First-principles data

Task: estimate the rVV10 result for InGeS3 (C2/m, monoclinic) (-2% (001) biaxial strain) (remark: doubtful: two programs disagree under rVV10).
Answer: theoretical energy gap 0.85 eV

Q: What does GGA-PBEsol give for Na2CsNbO4 (I-42m, tetragonal)?
A: The lowest optical phonon frequency at Γ (imaginary shown as negative) is 92.44 cm^-1, the ⟨ε∞⟩ is 3.013, the n∞ (orientational average) is 1.736 and the linear birefringence (e-ray index minus o-ray index) is 0.015.

Q: What does LDA give for MgHg2Zn2Te5 (Imm2)?
A: The volume per atom is 31.0 Å^3/atom.

Task: estimate the LDA result for WMo2S5Te (P3m1, trigonal) (+1% (0001) biaxial strain, out-of-plane dimension fixed).
Answer: strain energy Es 3.138 meV/atom and average of the two in-plane principal stresses (tension taken as positive) 2.724 GPa

Q: What does r2SCAN+D3(BJ)-ATM give for RbLiBr2 (Immm) (at 6 GPa)?
A: The volume per atom is 25.1 Å^3/atom.
Measurements on RbLiBr2 (Cmcm) at ambient pressure find a volume of 31.56 Å³/atom (diffraction).

Task: estimate the r²SCAN result for Lu2O2Te (P-3m1) (on the lattice of Lu2O2Se).
Answer: ⟨dNN⟩ 2.313 Å and mean distance between the tellurium site and the 6 closest atoms 2.955 Å

Task: estimate the r²SCAN result for CdGeBi2 (I-42d, tetragonal).
Answer: density of states within about 0.2 eV of the Fermi energy 0.078 states/eV per atom

Q: What does GGA-PBEsol give for cubic Cs2NaAlF6 (+2% (001) biaxial strain)?
A: The volume per atom is 16.0 Å^3/atom.
As measured, unstrained Cs2NaAlF6 (R-3m) has a volume of 16.46 Å³/atom (diffraction).

Task: estimate the r²SCAN result for TaAuPtNi (I-4m2, tetragonal) (lattice parameters set to TaIrPtNi values).
Answer: density of states within about 0.2 eV of the Fermi energy 0.857 states/eV per atom, average Fermi velocity 2.190 10⁵ m/s, largest atomic spin magnetic moment 0.000 μB, direction-averaged ωp 3.167 eV, intraband plasma energy for polarisation parallel to the basal plane 3.369 eV and ħω_p,c 2.717 eV

Task: estimate the HSE result for lithium disulfide (P-6m2, hexagonal).
Answer: theoretical energy gap 1.13 eV

Q: What does vdW-DF3-opt2 give for Ag2CaPbCl6 (R3, rhombohedral)?
A: The formation enthalpy is -1.39 eV atom⁻¹.

Task: estimate the r2SCAN+D4 result for Cu2ZnSiS2Se2 (Fmm2) (-3% biaxial strain in the (001) plane).
Answer: theoretical energy gap 1.37 eV

Q: What does GGA-PBEsol give for CrAu3 (Pm-3m, cubic)?
A: The Debye temperature (elastic) is 166.7 K.

Q: What does GFN1-xTB (tight binding) give for Ge2Si7C (R3m, rhombohedral)?
A: The volume per atom is 20.2 Å^3/atom.

Task: estimate the rVV10 result for ZrSnPtS6 (P3m1, trigonal).
Answer: lowest optical phonon frequency at Γ (imaginary shown as negative) 25.86 cm^-1

Q: What does DSH give for Rb4Pd2AsP3 (Pm)?
A: The theoretical energy gap is 2.04 eV.